HSE06 predicts that the neutral sulfur vacancy in MoSSe (space group P-6m2) (24-atom cell) has a theoretical widest gap near the Fermi level of 0.499 eV and a theoretical gap between filled and empty levels of 0.499 eV. In experiments on MoSSe (P3m1), the band gap is 1.96 eV (film, 1 layer, 13 K, scanning tunnelling spectroscopy). PBEsol predicts that a neutral hydrogen interstitial defect in MgCdZn2O4 (space group Pm) (32-atom cell) has a theoretical widest gap near the Fermi level of 0.708 eV and a theoretical gap between filled and empty levels of 0.000 eV. rev-vdW-DF2 gives a substitutional fluorine impurity at the sulfur site (3-fold site) in PbZnS2 (space group R3m) (1 in 14) a theoretical widest gap near the Fermi level of 0.910 eV and a theoretical gap between filled and empty levels of 0.000 eV. r2SCAN gives lonsdaleite (C) (space group P63/mmc) a theoretical widest gap near the Fermi level of 3.529 eV and a theoretical gap between filled and empty levels of 3.529 eV. Experimentally, C (diamond, Fd-3m) has a band gap of 5.5 eV.